Calculated properties

Calculations on cubic O3PbZr with optB88-vdW yield a shear modulus (VRH average) of 81.56 GPa, an E_Hill of 209.8 GPa, a C11 of 313.5 GPa, a C12 of 88.19 GPa and a C44 of 65.56 GPa. Experimentally, it has a C11 of 212.3 GPa (cubic perovskite, single crystal, paraelectric phase, about 151 K above the antiferroelectric transition, Brillouin light scattering) and a C44 of 71.3 GPa (cubic perovskite, single crystal, paraelectric phase, about 151 K above the antiferroelectric transition, Brillouin light scattering).

Calculations on ordered Sn0.25Si1.25Ge0.5C in R3, #146 with MACE-MPA-0 (machine-learned potential) yield a shear modulus (VRH average) of 49.53 GPa, an E_Hill of 131.3 GPa, a C11 of 196.1 GPa, a C12 of 91.70 GPa, a C13 of 88.02 GPa and a C33 of 202.3 GPa.

With SevenNet-l3i5+D3(BJ) (machine-learned potential), we obtain for ordered In0.2Ga0.6Al0.2N in Cm, #8 a shear modulus (VRH average) of 81.90 GPa and an E_Hill of 211.1 GPa.

Calculations on CrAuO2 in R-3m (at 10 GPa) with SevenNet-l3i5 (machine-learned potential) yield a shear modulus (VRH average) of 36.07 GPa, an E_Hill of 101.6 GPa, a C11 of 213.2 GPa, a C12 of 134.2 GPa, a C13 of 167.2 GPa and a C33 of 393.2 GPa.

With SevenNet-l3i5 (machine-learned potential), we obtain for bcc Ta a shear modulus (VRH average) of 21.31 GPa, an E_Hill of 61.71 GPa, a C11 of 235.1 GPa, a C12 of 177.6 GPa and a C44 of 17.43 GPa. In experiments on Ta (Im-3m), the shear modulus is 70 GPa, the Young's modulus is 188 GPa (bcc), the C11 is 261 GPa (bcc), the C12 is 161 GPa (single crystal, 300 K) and the C44 is 82.49 GPa (bcc, single crystal, 300 K, adiabatic).

With DFT-LDA, we obtain for rock-salt GeSe in Fm-3m, #225 a shear modulus (VRH average) of 48.13 GPa, an E_Hill of 117.0 GPa, a C11 of 187.2 GPa, a C12 of 9.12 GPa, a C44 of 31.06 GPa and a Poisson's ratio (Voigt–Reuss–Hill average) of 0.215.

Calculations on AlGa3N3P in P3m1, #156 with PET-MAD-S 1.6 (machine-learned potential) yield a shear modulus (VRH average) of 73.27 GPa, an E_Hill of 187.9 GPa, a C11 of 228.6 GPa, a C12 of 93.06 GPa, a C13 of 86.21 GPa and a C33 of 316.2 GPa.

With GGA-PBEsol, we obtain for Ba3O9Pb2Zr in P-3m1, #164 a shear modulus (VRH average) of 75.50 GPa, an E_Hill of 190.7 GPa, a C11 of 231.3 GPa, a C12 of 81.46 GPa and a C13 of 89.10 GPa.

Calculations on WNbCo6 in P-6m2 with MACE-MPA-0 (machine-learned potential) yield a shear modulus (VRH average) of 111.8 GPa, an E_Hill of 291.8 GPa, a C11 of 418.6 GPa, a C12 of 169.7 GPa, a C13 of 154.7 GPa and a C33 of 448.9 GPa.

Calculations on C2TiW in Pmm2, #25 with PET-MAD-S 1.6 (machine-learned potential) yield a shear modulus (VRH average) of 171.0 GPa, an E_Hill of 424.2 GPa, a Poisson's ratio (Voigt–Reuss–Hill average) of 0.240, a polycrystalline longitudinal sound velocity of 7.045 km/s, a transverse acoustic velocity vT in polycrystalline form of 4.120 km/s and a Debye temperature from elastic constants of 620.5 K.

Calculations on hawleyite (CdS) with GGA-PBE yield a shear modulus (VRH average) of 17.40 GPa, an E_Hill of 47.09 GPa, a C11 of 66.54 GPa, a C12 of 46.96 GPa and a C44 of 25.56 GPa. Experiment gives CdS (P63mc) a Young's modulus of 45 GPa. Experiment gives CdS (hexagonal, P63mc) a shear modulus of 15 GPa (polycrystal, 293 K).

Calculations on CoRuSi6V in P3m1, #156 with PET-OMat-S (machine-learned potential) yield a shear modulus (VRH average) of 49.45 GPa, an E_Hill of 133.0 GPa, a C11 of 176.5 GPa, a C12 of 127.0 GPa, a C13 of 104.7 GPa and a C33 of 269.4 GPa.

With PET-OMAD-S (machine-learned potential), we obtain for ordered CdS0.5Se0.5 in P-4m2, #115 a shear modulus (VRH average) of 15.04 GPa, an E_Hill of 41.35 GPa, a C11 of 81.69 GPa, a C12 of 34.46 GPa, a C13 of 49.13 GPa and a C33 of 66.32 GPa.

Calculations on FeSbI in Pmn21 with PBEsol+U yield a shear modulus (VRH average) of 55.74 GPa, an E_Hill of 133.0 GPa, a Poisson's ratio (Voigt–Reuss–Hill average) of 0.193, a polycrystalline longitudinal sound velocity of 4.327 km/s and a transverse acoustic velocity vT in polycrystalline form of 2.668 km/s.

With GFN1-xTB (tight binding), we obtain for α-Sn in Fd-3m a shear modulus (VRH average) of 17.01 GPa, an E_Hill of 46.53 GPa, a C11 of 74.83 GPa, a C12 of 50.85 GPa, a C44 of 21.49 GPa and a Poisson's ratio (Voigt–Reuss–Hill average) of 0.368. As measured, it has a C11 of 69 GPa (inelastic neutron scattering), a C12 of 29 GPa (diamond) and a C44 of 32 GPa (inelastic neutron scattering data). As measured, Sn (beta (white tin), I41/amd) has a Poisson's ratio of 0.33. As measured, Sn (body-centred tetragonal, I41/amd) has a shear modulus of 19 GPa. As measured, Sn (tetragonal (white tin), I41/amd) has a Young's modulus of 53 GPa.

With SevenNet-l3i5 (machine-learned potential), we obtain for Ir2NiSi4Ti in Pm, #6 (remark: doubtful: it relaxed to a cell whose proportions differ from the given one's by over 8%) a shear modulus (VRH average) of 44.61 GPa, an E_Hill of 124.8 GPa, a Poisson's ratio (Voigt–Reuss–Hill average) of 0.399, a polycrystalline longitudinal sound velocity of 5.463 km/s, a transverse acoustic velocity vT in polycrystalline form of 2.240 km/s and a Debye temperature from elastic constants of 312.6 K.

Calculations on NbSi4TiZr2 in Pm, #6 with SevenNet-0 (machine-learned potential) yield a shear modulus (VRH average) of 61.30 GPa and an E_Hill of 161.8 GPa.

Calculations on ordered Hf0.375Ti0.625N in Pmmm, #47 with PET-OMAD-S (machine-learned potential) yield a shear modulus (VRH average) of 154.8 GPa, an E_Hill of 387.7 GPa, a Poisson's ratio (Voigt–Reuss–Hill average) of 0.252, a polycrystalline longitudinal sound velocity of 7.191 km/s, a transverse acoustic velocity vT in polycrystalline form of 4.141 km/s and a Debye temperature from elastic constants of 631.4 K.

Calculations on Ga2AlAs3 in I-4m2 with PET-MAD-S 1.6 (machine-learned potential) yield a shear modulus (VRH average) of 40.09 GPa, an E_Hill of 99.85 GPa, a C11 of 126.2 GPa, a C12 of 22.61 GPa, a C13 of 47.26 GPa and a C33 of 101.6 GPa.

Calculations on Al5CuMoW in P4/mmm, #123 with EAM (force field) yield a shear modulus (VRH average) of 29.24 GPa, an E_Hill of 79.27 GPa, a C11 of 117.0 GPa, a C12 of 98.27 GPa, a C13 of 74.86 GPa and a C33 of 103.3 GPa.

With PET-MAD-S 1.6 (machine-learned potential), we obtain for ordered In0.4Ga0.4Al0.2As in R3m, #160 a shear modulus (VRH average) of 33.04 GPa, an E_Hill of 83.84 GPa, a C11 of 108.1 GPa, a C12 of 38.23 GPa, a C13 of 31.75 GPa and a C33 of 124.4 GPa.

Calculations on InGa2N3 in P63mc with GGA-PBEsol yield a shear modulus (VRH average) of 80.47 GPa, an E_Hill of 207.5 GPa, a C11 of 274.4 GPa, a C12 of 110.2 GPa and a C13 of 93.66 GPa.

Calculations on wurtzite InAs in P63mc with revPBE (remark: doubtful) yield a shear modulus (VRH average) of 23.90 GPa, an E_Hill of 61.10 GPa, a Poisson's ratio (Voigt–Reuss–Hill average) of 0.278, a Vickers hardness (empirical model) of 3.609 GPa, a polycrystalline longitudinal sound velocity of 3.855 km/s and a transverse acoustic velocity vT in polycrystalline form of 2.137 km/s. In experiments on InAs (F-43m), the shear modulus is 28 GPa, the Young's modulus is 76 GPa (polycrystal), the Poisson's ratio is 0.3, the Knoop hardness is 380 kgf/mm² (25 g load, orientation-dependent), the longitudinal speed of sound is 4.35 km/s and the transverse speed of sound is 2.35 km/s.

Calculations on GaIn2N3 in I-4m2, #119 with PBE+D3(BJ) yield a shear modulus (VRH average) of 61.57 GPa, an E_Hill of 161.2 GPa, a C11 of 242.6 GPa, a C12 of 60.65 GPa, a C13 of 117.7 GPa and a C33 of 192.3 GPa.